Simulation summary

## InAgSb (space group P4/nmm, tetragonal)
r2SCAN results
volume: 25 Å³/atom

## RhTa (space group Pmma, orthorhombic)
PET-OMAD-S (machine-learned potential) results
volume: 15 Å³/atom

## Au8CuCo (space group Cmmm, orthorhombic)
PET-OMat-S (machine-learned potential) results
remark: not the ground state; doubtful: it relaxed to a cell whose proportions differ from the given one's by over 8%
volume: 17 Å³/atom

## Pb3SnSTe3 (space group Pmm2, orthorhombic)
PBEsol results
volume: 31 Å³/atom

## Pt3Ir5 (space group P4/mmm, tetragonal)
vdW-DF3-opt2 results
volume: 15 Å³/atom

## 3R-InSe
PET-OMat-S+D3(BJ) (machine-learned potential) results
volume: 29 Å³/atom

## Mg2Hg5S7 (space group R3m)
PBEsol results
volume: 25 Å³/atom

## InNaS2 (space group P3m1, trigonal)
LDA results
volume: 22 Å³/atom
experimental value: InNaS2 (R-3m): volume = 20.76 Å³/atom (diffraction)

## M'-type TaYO4
HSEsol+SOC results
volume: 12 Å³/atom
experimental value: volume = 12.21 Å³/atom (diffraction)

## ZrGeO4 (space group Cmmm, orthorhombic)
LDA results
volume: 11 Å³/atom
experimental value: ZrGeO4 (I41/a): volume = 10.41 Å³/atom (diffraction)

## TaCuRhZn (space group I-4m2)
r2SCAN+rVV10 results
volume: 14 Å³/atom

## RhV4 (space group I4/m, tetragonal)
PBEsol results
volume: 13 Å³/atom

## cubic perovskite BaMoO3 (space group Pm-3m)
r2SCAN-L results
volume: 13 Å³/atom

## MoHf5 (space group Cmmm, orthorhombic)
r2SCAN+D3(BJ)-ATM results
volume: 21 Å³/atom

## LiNaGeF6 (space group P312)
r2SCAN+SOC results
volume: 12 Å³/atom

## orthorhombic tridymite (SiO2) (space group C2221, orthorhombic), (001)-plane biaxial strain: -0.5%
PBEsol results
volume: 15 Å³/atom
experimental value: unstrained SiO2 (C2221): volume = 15.08 Å³/atom (diffraction)

## SnPt6Ta (space group P4/mmm, tetragonal)
MACE-MPA-0 (machine-learned potential) results
volume: 16 Å³/atom

## Si4GeSn3 (space group Pmm2), -0.8% biaxial strain in the (010) plane
PBEsol results
volume: 25 Å³/atom

## BaAs2B2O7 (space group R32)
PBEsol results
volume: 13 Å³/atom

## La4Au3Ge (space group Pmm2)
r2SCAN results
volume: 28 Å³/atom

## TiHf2Te6 (space group C2/m, monoclinic)
r2SCAN+rVV10 results
volume: 30 Å³/atom

## BeCdSn2Sb2As2 (space group Fmm2)
r2SCAN results
volume: 28 Å³/atom

## Ge3Si6C (space group R3m, rhombohedral)
r2SCAN results
volume: 19 Å³/atom

## NbAg3S3Se (space group R3m, rhombohedral)
PBEsol results
volume: 27 Å³/atom